Calculated properties

With Boltzmann equation in PET-MAD, on a structure that the potential relaxed and DFT didn't, we obtain for AlReGe [I4mm] (temperature: 300) a Tr(κL)/3 at 300 K (BTE, ML interatomic potential) of 20.23 W/mK, a κL along the highest-κL direction (BTE, MLIP, 300 K) of 20.49 W/mK, a phonon thermal conductivity κph in the direction where it is lowest, from the Boltzmann equation with an ML potential at 300 K of 20.10 W/mK, an anisotropy factor κ_lat(max)/κ_lat(min) at T = 300 K from the BTE with MLIP force constants of 1.02, a directionally averaged lattice thermal conductivity κL of the isotopically pure crystal at 300 K from the phonon BTE with an ML potential of 20.80 W/mK and an avg. phonon linewidth/frequency (300 K, BTE, ML potential) of 0.65 %.

Calculations on Al7LaO12 [R-3] (temperature: 300) with Boltzmann equation in PET-MAD, on a structure that the potential relaxed and DFT didn't yield a Tr(κL)/3 at 300 K (BTE, ML interatomic potential) of 6.44 W/mK, a κL along the highest-κL direction (BTE, MLIP, 300 K) of 7.38 W/mK, a phonon thermal conductivity κph in the direction where it is lowest, from the Boltzmann equation with an ML potential at 300 K of 5.97 W/mK, an anisotropy factor κ_lat(max)/κ_lat(min) at T = 300 K from the BTE with MLIP force constants of 1.24, a directionally averaged lattice thermal conductivity κL of the isotopically pure crystal at 300 K from the phonon BTE with an ML potential of 6.44 W/mK and an avg. phonon linewidth/frequency (300 K, BTE, ML potential) of 1.41 %.

With Boltzmann equation in PET-MAD, on a structure that the potential relaxed and DFT didn't, we obtain for Ge2ON2 [Amm2] (temperature: 300) a Tr(κL)/3 at 300 K (BTE, ML interatomic potential) of 24.46 W/mK, a κL along the highest-κL direction (BTE, MLIP, 300 K) of 41.93 W/mK, a phonon thermal conductivity κph in the direction where it is lowest, from the Boltzmann equation with an ML potential at 300 K of 15.00 W/mK, an anisotropy factor κ_lat(max)/κ_lat(min) at T = 300 K from the BTE with MLIP force constants of 2.80, a directionally averaged lattice thermal conductivity κL of the isotopically pure crystal at 300 K from the phonon BTE with an ML potential of 26.02 W/mK and an avg. phonon linewidth/frequency (300 K, BTE, ML potential) of 0.74 %.

Calculations on TiTaIr2GeAs [P-4m2] (temperature: 300) with Boltzmann equation in PET-MAD, on a structure that the potential relaxed and DFT didn't yield a Tr(κL)/3 at 300 K (BTE, ML interatomic potential) of 15.83 W/mK, a κL along the highest-κL direction (BTE, MLIP, 300 K) of 17.41 W/mK, a phonon thermal conductivity κph in the direction where it is lowest, from the Boltzmann equation with an ML potential at 300 K of 12.67 W/mK, an anisotropy factor κ_lat(max)/κ_lat(min) at T = 300 K from the BTE with MLIP force constants of 1.37, a directionally averaged lattice thermal conductivity κL of the isotopically pure crystal at 300 K from the phonon BTE with an ML potential of 16.07 W/mK and an avg. phonon linewidth/frequency (300 K, BTE, ML potential) of 0.38 %.

With Boltzmann equation in PET-MAD, on a structure that the potential relaxed and DFT didn't, we obtain for Sn2GeTeSe2 [Pnma] (temperature: 300) a Tr(κL)/3 at 300 K (BTE, ML interatomic potential) of 1.73 W/mK, a κL along the highest-κL direction (BTE, MLIP, 300 K) of 3.67 W/mK, a phonon thermal conductivity κph in the direction where it is lowest, from the Boltzmann equation with an ML potential at 300 K of 0.44 W/mK, an anisotropy factor κ_lat(max)/κ_lat(min) at T = 300 K from the BTE with MLIP force constants of 8.36, a directionally averaged lattice thermal conductivity κL of the isotopically pure crystal at 300 K from the phonon BTE with an ML potential of 1.77 W/mK and an avg. phonon linewidth/frequency (300 K, BTE, ML potential) of 1.60 %.

Calculations on Nb4Ru7ZnIn4 [P-43m] (temperature: 300) with Boltzmann equation in PET-MAD, on a structure that the potential relaxed and DFT didn't yield a Tr(κL)/3 at 300 K (BTE, ML interatomic potential) of 5.91 W/mK, a κL along the highest-κL direction (BTE, MLIP, 300 K) of 5.91 W/mK, a phonon thermal conductivity κph in the direction where it is lowest, from the Boltzmann equation with an ML potential at 300 K of 5.91 W/mK, an anisotropy factor κ_lat(max)/κ_lat(min) at T = 300 K from the BTE with MLIP force constants of 1.00, a directionally averaged lattice thermal conductivity κL of the isotopically pure crystal at 300 K from the phonon BTE with an ML potential of 6.06 W/mK and an avg. phonon linewidth/frequency (300 K, BTE, ML potential) of 0.83 %.

Calculations on PtSiS [P2_13] (temperature: 300) with Boltzmann equation in PET-MAD, on a structure that the potential relaxed and DFT didn't yield a Tr(κL)/3 at 300 K (BTE, ML interatomic potential) of 41.11 W/mK, a κL along the highest-κL direction (BTE, MLIP, 300 K) of 41.11 W/mK, a phonon thermal conductivity κph in the direction where it is lowest, from the Boltzmann equation with an ML potential at 300 K of 41.11 W/mK, an anisotropy factor κ_lat(max)/κ_lat(min) at T = 300 K from the BTE with MLIP force constants of 1.00, a directionally averaged lattice thermal conductivity κL of the isotopically pure crystal at 300 K from the phonon BTE with an ML potential of 42.26 W/mK and an avg. phonon linewidth/frequency (300 K, BTE, ML potential) of 0.24 %.

Calculations on AlNiTiLi [F-43m] (temperature: 300) with Boltzmann equation in PET-MAD, on a structure that the potential relaxed and DFT didn't yield a Tr(κL)/3 at 300 K (BTE, ML interatomic potential) of 11.99 W/mK, a κL along the highest-κL direction (BTE, MLIP, 300 K) of 11.99 W/mK, a phonon thermal conductivity κph in the direction where it is lowest, from the Boltzmann equation with an ML potential at 300 K of 11.99 W/mK, an anisotropy factor κ_lat(max)/κ_lat(min) at T = 300 K from the BTE with MLIP force constants of 1.00, a directionally averaged lattice thermal conductivity κL of the isotopically pure crystal at 300 K from the phonon BTE with an ML potential of 12.59 W/mK and an avg. phonon linewidth/frequency (300 K, BTE, ML potential) of 0.99 %.

Calculations on Re2WCa2O12 [C2/c] (temperature: 300) with Boltzmann equation in PET-MAD, on a structure that the potential relaxed and DFT didn't yield a Tr(κL)/3 at 300 K (BTE, ML interatomic potential) of 1.38 W/mK, a κL along the highest-κL direction (BTE, MLIP, 300 K) of 1.54 W/mK, a phonon thermal conductivity κph in the direction where it is lowest, from the Boltzmann equation with an ML potential at 300 K of 1.23 W/mK, an anisotropy factor κ_lat(max)/κ_lat(min) at T = 300 K from the BTE with MLIP force constants of 1.25, a directionally averaged lattice thermal conductivity κL of the isotopically pure crystal at 300 K from the phonon BTE with an ML potential of 1.39 W/mK and an avg. phonon linewidth/frequency (300 K, BTE, ML potential) of 3.62 %.

With Boltzmann equation in PET-MAD, on a structure that the potential relaxed and DFT didn't, we obtain for BeGeN2 [Pmc21] (temperature: 300, grain: 20) a Tr(κL)/3 at 300 K (BTE, ML interatomic potential) of 86.18 W/mK, a κL along the highest-κL direction (BTE, MLIP, 300 K) of 130.79 W/mK, a phonon thermal conductivity κph in the direction where it is lowest, from the Boltzmann equation with an ML potential at 300 K of 62.92 W/mK, an anisotropy factor κ_lat(max)/κ_lat(min) at T = 300 K from the BTE with MLIP force constants of 2.08, a directionally averaged lattice thermal conductivity κL of the isotopically pure crystal at 300 K from the phonon BTE with an ML potential of 108.15 W/mK and an avg. phonon linewidth/frequency (300 K, BTE, ML potential) of 0.25 %.

Calculations on W3Zn2O8 [P6_3mc] (temperature: 300) with Boltzmann equation in PET-MAD, on a structure that the potential relaxed and DFT didn't yield a Tr(κL)/3 at 300 K (BTE, ML interatomic potential) of 12.14 W/mK, a κL along the highest-κL direction (BTE, MLIP, 300 K) of 14.74 W/mK, a phonon thermal conductivity κph in the direction where it is lowest, from the Boltzmann equation with an ML potential at 300 K of 6.96 W/mK, an anisotropy factor κ_lat(max)/κ_lat(min) at T = 300 K from the BTE with MLIP force constants of 2.12, a directionally averaged lattice thermal conductivity κL of the isotopically pure crystal at 300 K from the phonon BTE with an ML potential of 12.31 W/mK and an avg. phonon linewidth/frequency (300 K, BTE, ML potential) of 1.07 %.

With Boltzmann equation in PET-OMat, on a structure that the potential relaxed and DFT didn't, we obtain for Cr3Mg16S19 [R3] (temperature: 300) a Tr(κL)/3 at 300 K (BTE, ML interatomic potential) of 2.78 W/mK, a κL along the highest-κL direction (BTE, MLIP, 300 K) of 2.97 W/mK, a phonon thermal conductivity κph in the direction where it is lowest, from the Boltzmann equation with an ML potential at 300 K of 2.69 W/mK, an anisotropy factor κ_lat(max)/κ_lat(min) at T = 300 K from the BTE with MLIP force constants of 1.11, a directionally averaged lattice thermal conductivity κL of the isotopically pure crystal at 300 K from the phonon BTE with an ML potential of 2.79 W/mK and an avg. phonon linewidth/frequency (300 K, BTE, ML potential) of 2.94 %.

With Boltzmann equation in PET-MAD, on a structure that the potential relaxed and DFT didn't, we obtain for GaZnLaAs2O [P-4m2] (temperature: 300) a Tr(κL)/3 at 300 K (BTE, ML interatomic potential) of 2.48 W/mK, a κL along the highest-κL direction (BTE, MLIP, 300 K) of 3.44 W/mK, a phonon thermal conductivity κph in the direction where it is lowest, from the Boltzmann equation with an ML potential at 300 K of 0.56 W/mK, an anisotropy factor κ_lat(max)/κ_lat(min) at T = 300 K from the BTE with MLIP force constants of 6.08, a directionally averaged lattice thermal conductivity κL of the isotopically pure crystal at 300 K from the phonon BTE with an ML potential of 2.49 W/mK and an avg. phonon linewidth/frequency (300 K, BTE, ML potential) of 4.16 %.

With Boltzmann equation in PET-MAD, on a structure that the potential relaxed and DFT didn't, we obtain for Ta2CuO6 [Pmmm] (temperature: 300) a Tr(κL)/3 at 300 K (BTE, ML interatomic potential) of 9.66 W/mK, a κL along the highest-κL direction (BTE, MLIP, 300 K) of 10.56 W/mK, a phonon thermal conductivity κph in the direction where it is lowest, from the Boltzmann equation with an ML potential at 300 K of 9.04 W/mK, an anisotropy factor κ_lat(max)/κ_lat(min) at T = 300 K from the BTE with MLIP force constants of 1.17, a directionally averaged lattice thermal conductivity κL of the isotopically pure crystal at 300 K from the phonon BTE with an ML potential of 9.68 W/mK and an avg. phonon linewidth/frequency (300 K, BTE, ML potential) of 1.95 %.

Calculations on ZnGa2SiN4 [I-42m] (temperature: 300) with Boltzmann equation in PET-MAD, on a structure that the potential relaxed and DFT didn't yield a Tr(κL)/3 at 300 K (BTE, ML interatomic potential) of 74.23 W/mK, a κL along the highest-κL direction (BTE, MLIP, 300 K) of 76.39 W/mK, a phonon thermal conductivity κph in the direction where it is lowest, from the Boltzmann equation with an ML potential at 300 K of 69.89 W/mK, an anisotropy factor κ_lat(max)/κ_lat(min) at T = 300 K from the BTE with MLIP force constants of 1.09, a directionally averaged lattice thermal conductivity κL of the isotopically pure crystal at 300 K from the phonon BTE with an ML potential of 80.65 W/mK and an avg. phonon linewidth/frequency (300 K, BTE, ML potential) of 0.48 %.

With Boltzmann equation in PET-MAD, on a structure that the potential relaxed and DFT didn't, we obtain for LiIn2PTe2 [I-4m2] (temperature: 300) a Tr(κL)/3 at 300 K (BTE, ML interatomic potential) of 8.47 W/mK, a κL along the highest-κL direction (BTE, MLIP, 300 K) of 10.83 W/mK, a phonon thermal conductivity κph in the direction where it is lowest, from the Boltzmann equation with an ML potential at 300 K of 3.75 W/mK, an anisotropy factor κ_lat(max)/κ_lat(min) at T = 300 K from the BTE with MLIP force constants of 2.89, a directionally averaged lattice thermal conductivity κL of the isotopically pure crystal at 300 K from the phonon BTE with an ML potential of 8.73 W/mK and an avg. phonon linewidth/frequency (300 K, BTE, ML potential) of 1.08 %.

With Boltzmann equation in PET-MAD, on a structure that the potential relaxed and DFT didn't, we obtain for Pt2GeP2Se [Pc] (temperature: 300) a Tr(κL)/3 at 300 K (BTE, ML interatomic potential) of 24.82 W/mK, a κL along the highest-κL direction (BTE, MLIP, 300 K) of 26.82 W/mK, a phonon thermal conductivity κph in the direction where it is lowest, from the Boltzmann equation with an ML potential at 300 K of 23.54 W/mK, an anisotropy factor κ_lat(max)/κ_lat(min) at T = 300 K from the BTE with MLIP force constants of 1.14, a directionally averaged lattice thermal conductivity κL of the isotopically pure crystal at 300 K from the phonon BTE with an ML potential of 25.41 W/mK and an avg. phonon linewidth/frequency (300 K, BTE, ML potential) of 0.33 %.

With Boltzmann equation in PET-MAD, on a structure that the potential relaxed and DFT didn't, we obtain for InAgO2 [R-3m] (temperature: 300, grain: 50) a Tr(κL)/3 at 300 K (BTE, ML interatomic potential) of 15.12 W/mK, a κL along the highest-κL direction (BTE, MLIP, 300 K) of 18.36 W/mK, a phonon thermal conductivity κph in the direction where it is lowest, from the Boltzmann equation with an ML potential at 300 K of 13.50 W/mK, an anisotropy factor κ_lat(max)/κ_lat(min) at T = 300 K from the BTE with MLIP force constants of 1.36, a directionally averaged lattice thermal conductivity κL of the isotopically pure crystal at 300 K from the phonon BTE with an ML potential of 15.20 W/mK and an avg. phonon linewidth/frequency (300 K, BTE, ML potential) of 5.91 %.

With Boltzmann equation in PET-MAD, on a structure that the potential relaxed and DFT didn't, we obtain for HfSiO4 [I4_1/amd] (temperature: 300) a Tr(κL)/3 at 300 K (BTE, ML interatomic potential) of 21.41 W/mK, a κL along the highest-κL direction (BTE, MLIP, 300 K) of 26.77 W/mK, a phonon thermal conductivity κph in the direction where it is lowest, from the Boltzmann equation with an ML potential at 300 K of 18.73 W/mK, an anisotropy factor κ_lat(max)/κ_lat(min) at T = 300 K from the BTE with MLIP force constants of 1.43, a directionally averaged lattice thermal conductivity κL of the isotopically pure crystal at 300 K from the phonon BTE with an ML potential of 21.57 W/mK and an avg. phonon linewidth/frequency (300 K, BTE, ML potential) of 0.95 %. In the lab, HfSiO4 (I41/amd) shows a thermal conductivity of 11 W/(m K) (polycrystal, 295 K).

Calculations on HfBi3TlSi3O13 [P6_3] (temperature: 300) with Boltzmann equation in PET-MAD, on a structure that the potential relaxed and DFT didn't yield a Tr(κL)/3 at 300 K (BTE, ML interatomic potential) of 1.01 W/mK, a κL along the highest-κL direction (BTE, MLIP, 300 K) of 1.66 W/mK, a phonon thermal conductivity κph in the direction where it is lowest, from the Boltzmann equation with an ML potential at 300 K of 0.69 W/mK, an anisotropy factor κ_lat(max)/κ_lat(min) at T = 300 K from the BTE with MLIP force constants of 2.42, a directionally averaged lattice thermal conductivity κL of the isotopically pure crystal at 300 K from the phonon BTE with an ML potential of 1.01 W/mK and an avg. phonon linewidth/frequency (300 K, BTE, ML potential) of 3.31 %.

With Boltzmann equation in PET-MAD, on a structure that the potential relaxed and DFT didn't, we obtain for YOF [C2/c] (temperature: 300) a Tr(κL)/3 at 300 K (BTE, ML interatomic potential) of 2.64 W/mK, a κL along the highest-κL direction (BTE, MLIP, 300 K) of 2.75 W/mK, a phonon thermal conductivity κph in the direction where it is lowest, from the Boltzmann equation with an ML potential at 300 K of 2.53 W/mK, an anisotropy factor κ_lat(max)/κ_lat(min) at T = 300 K from the BTE with MLIP force constants of 1.09, a directionally averaged lattice thermal conductivity κL of the isotopically pure crystal at 300 K from the phonon BTE with an ML potential of 2.64 W/mK and an avg. phonon linewidth/frequency (300 K, BTE, ML potential) of 3.01 %.

With Boltzmann equation in PET-MAD, on a structure that the potential relaxed and DFT didn't, we obtain for Na3AgMgTeO6 [C2] (temperature: 300) a Tr(κL)/3 at 300 K (BTE, ML interatomic potential) of 2.32 W/mK, a κL along the highest-κL direction (BTE, MLIP, 300 K) of 2.82 W/mK, a phonon thermal conductivity κph in the direction where it is lowest, from the Boltzmann equation with an ML potential at 300 K of 1.86 W/mK, an anisotropy factor κ_lat(max)/κ_lat(min) at T = 300 K from the BTE with MLIP force constants of 1.51, a directionally averaged lattice thermal conductivity κL of the isotopically pure crystal at 300 K from the phonon BTE with an ML potential of 2.33 W/mK and an avg. phonon linewidth/frequency (300 K, BTE, ML potential) of 2.97 %.

Calculations on HgAs2 [Pna2_1] (temperature: 300) with Boltzmann equation in PET-MAD, on a structure that the potential relaxed and DFT didn't yield a Tr(κL)/3 at 300 K (BTE, ML interatomic potential) of 0.82 W/mK, a directionally averaged lattice thermal conductivity κL of the isotopically pure crystal at 300 K from the phonon BTE with an ML potential of 0.82 W/mK, an avg. phonon linewidth/frequency (300 K, BTE, ML potential) of 4.71 %, a coherence fraction κC/κL at 300 K (MLIP, BTE) of 8.51 %, a four-phonon scattering fraction for heat-carrying phonons at 300 K (BTE, MLIP) of 13.6 % and a Λ50 at 300 K (phonon BTE, MLIP) of 71.2 nm.

Calculations on WMgCaBaN4 [P2_1/c] (temperature: 300) with Boltzmann equation in PET-OMat, on a structure that the potential relaxed and DFT didn't yield a Tr(κL)/3 at 300 K (BTE, ML interatomic potential) of 1.86 W/mK, a κL along the highest-κL direction (BTE, MLIP, 300 K) of 2.40 W/mK, a phonon thermal conductivity κph in the direction where it is lowest, from the Boltzmann equation with an ML potential at 300 K of 1.31 W/mK, an anisotropy factor κ_lat(max)/κ_lat(min) at T = 300 K from the BTE with MLIP force constants of 1.84, a directionally averaged lattice thermal conductivity κL of the isotopically pure crystal at 300 K from the phonon BTE with an ML potential of 1.87 W/mK and an avg. phonon linewidth/frequency (300 K, BTE, ML potential) of 3.23 %.

Calculations on TaCrO4 [Pmc2_1] (temperature: 300) with Boltzmann equation in PET-OMat, on a structure that the potential relaxed and DFT didn't yield a Tr(κL)/3 at 300 K (BTE, ML interatomic potential) of 15.76 W/mK, a κL along the highest-κL direction (BTE, MLIP, 300 K) of 29.21 W/mK, a phonon thermal conductivity κph in the direction where it is lowest, from the Boltzmann equation with an ML potential at 300 K of 8.98 W/mK, an anisotropy factor κ_lat(max)/κ_lat(min) at T = 300 K from the BTE with MLIP force constants of 3.25, a directionally averaged lattice thermal conductivity κL of the isotopically pure crystal at 300 K from the phonon BTE with an ML potential of 15.78 W/mK and an avg. phonon linewidth/frequency (300 K, BTE, ML potential) of 1.80 %.

With Boltzmann equation in PET-OMat, on a structure that the potential relaxed and DFT didn't, we obtain for FeSbO4 [I4_1md] (temperature: 300) a Tr(κL)/3 at 300 K (BTE, ML interatomic potential) of 20.07 W/mK, a κL along the highest-κL direction (BTE, MLIP, 300 K) of 25.02 W/mK, a phonon thermal conductivity κph in the direction where it is lowest, from the Boltzmann equation with an ML potential at 300 K of 17.60 W/mK, an anisotropy factor κ_lat(max)/κ_lat(min) at T = 300 K from the BTE with MLIP force constants of 1.42, a directionally averaged lattice thermal conductivity κL of the isotopically pure crystal at 300 K from the phonon BTE with an ML potential of 20.18 W/mK and an avg. phonon linewidth/frequency (300 K, BTE, ML potential) of 1.12 %.

Calculations on Pt4Mn2Mg3Sr3O18 [C2/m] (temperature: 300) with Boltzmann equation in PET-OMat, on a structure that the potential relaxed and DFT didn't (remark: without scattering by spins) yield a Tr(κL)/3 at 300 K (BTE, ML interatomic potential) of 6.48 W/mK, a κL along the highest-κL direction (BTE, MLIP, 300 K) of 9.36 W/mK, a phonon thermal conductivity κph in the direction where it is lowest, from the Boltzmann equation with an ML potential at 300 K of 1.84 W/mK, an anisotropy factor κ_lat(max)/κ_lat(min) at T = 300 K from the BTE with MLIP force constants of 5.08, a directionally averaged lattice thermal conductivity κL of the isotopically pure crystal at 300 K from the phonon BTE with an ML potential of 6.60 W/mK and an a-axis lattice thermal conductivity at 300 K (BTE, machine-learned potential) of 9.36 W/mK.

Calculations on Cu2S [P4_32_12] (temperature: 300) with Boltzmann equation in PET-MAD, on a structure that the potential relaxed and DFT didn't yield a Tr(κL)/3 at 300 K (BTE, ML interatomic potential) of 1.11 W/mK, a κL along the highest-κL direction (BTE, MLIP, 300 K) of 1.21 W/mK, a phonon thermal conductivity κph in the direction where it is lowest, from the Boltzmann equation with an ML potential at 300 K of 0.89 W/mK, an anisotropy factor κ_lat(max)/κ_lat(min) at T = 300 K from the BTE with MLIP force constants of 1.36, a directionally averaged lattice thermal conductivity κL of the isotopically pure crystal at 300 K from the phonon BTE with an ML potential of 1.11 W/mK and an avg. phonon linewidth/frequency (300 K, BTE, ML potential) of 6.16 %. In the lab, Cu2S (phase not stated) shows a thermal conductivity of 0.00418 W/(cm K) (293.2 K, electrical conductivity 370 S/cm).

With Boltzmann equation in PET-MAD, on a structure that the potential relaxed and DFT didn't, we obtain for Pd3CuO4 [Pmna] (temperature: 300) a Tr(κL)/3 at 300 K (BTE, ML interatomic potential) of 36.24 W/mK, a κL along the highest-κL direction (BTE, MLIP, 300 K) of 39.29 W/mK, a phonon thermal conductivity κph in the direction where it is lowest, from the Boltzmann equation with an ML potential at 300 K of 31.14 W/mK, an anisotropy factor κ_lat(max)/κ_lat(min) at T = 300 K from the BTE with MLIP force constants of 1.26, a directionally averaged lattice thermal conductivity κL of the isotopically pure crystal at 300 K from the phonon BTE with an ML potential of 38.44 W/mK and an avg. phonon linewidth/frequency (300 K, BTE, ML potential) of 0.70 %.

With Boltzmann equation in PET-MAD, on a structure that the potential relaxed and DFT didn't, we obtain for GaInO3 [P6_3/mmc] (temperature: 300, grain: 20) a Tr(κL)/3 at 300 K (BTE, ML interatomic potential) of 22.50 W/mK, a κL along the highest-κL direction (BTE, MLIP, 300 K) of 24.51 W/mK, a phonon thermal conductivity κph in the direction where it is lowest, from the Boltzmann equation with an ML potential at 300 K of 18.48 W/mK, an anisotropy factor κ_lat(max)/κ_lat(min) at T = 300 K from the BTE with MLIP force constants of 1.33, a directionally averaged lattice thermal conductivity κL of the isotopically pure crystal at 300 K from the phonon BTE with an ML potential of 22.64 W/mK and an avg. phonon linewidth/frequency (300 K, BTE, ML potential) of 1.53 %.

With Boltzmann equation in PET-OMat, on a structure that the potential relaxed and DFT didn't, we obtain for Fe11CsO17 [P6_3/mmc] (temperature: 300) a Tr(κL)/3 at 300 K (BTE, ML interatomic potential) of 3.08 W/mK, a κL along the highest-κL direction (BTE, MLIP, 300 K) of 3.20 W/mK, a phonon thermal conductivity κph in the direction where it is lowest, from the Boltzmann equation with an ML potential at 300 K of 2.85 W/mK, an anisotropy factor κ_lat(max)/κ_lat(min) at T = 300 K from the BTE with MLIP force constants of 1.12, a directionally averaged lattice thermal conductivity κL of the isotopically pure crystal at 300 K from the phonon BTE with an ML potential of 3.10 W/mK and an avg. phonon linewidth/frequency (300 K, BTE, ML potential) of 2.31 %.

With Boltzmann equation in PET-OMat, on a structure that the potential relaxed and DFT didn't, we obtain for HfCeO4 [P2/c] (temperature: 300) a Tr(κL)/3 at 300 K (BTE, ML interatomic potential) of 4.28 W/mK, a κL along the highest-κL direction (BTE, MLIP, 300 K) of 5.26 W/mK, a phonon thermal conductivity κph in the direction where it is lowest, from the Boltzmann equation with an ML potential at 300 K of 3.45 W/mK, an anisotropy factor κ_lat(max)/κ_lat(min) at T = 300 K from the BTE with MLIP force constants of 1.52, a directionally averaged lattice thermal conductivity κL of the isotopically pure crystal at 300 K from the phonon BTE with an ML potential of 4.29 W/mK and an avg. phonon linewidth/frequency (300 K, BTE, ML potential) of 2.82 %.